Simulation summary

Crystal & Symmetry & System & Theory & ΔG_pbx (pH 0, 1.3 V) [eV per atom] & Dissolved plus gaseous atom fraction on an O- and H-free basis (pH = 0, E = 1.3 V) [%] & Volume of O-bearing solid corrosion products normalized to the volume of material consumed (pH 0, 1.3 V) \\
\hline
MnV2O7 & C2 & pH: 0 & a Pourbaix diagram (r²SCAN+U, with tabulated energies of ions and oxides) & 0.11 & 100 & 0.0 \\